- MgZrPd2 (space group Cmmm): PBEsol volume 16.9 Å³/atom
- YRu3B2 (space group P6/mmm): BEEF-vdW volume 13.3 Å³/atom; vs lab value: volume = 13.13 Å³/atom (diffraction)
- WAl5 (space group R32), (10-10) plane strained biaxially by -1%: r2SCAN volume 14.9 Å³/atom
- In2Al4As5Bi (space group P3m1): OFR2 volume 25.8 Å³/atom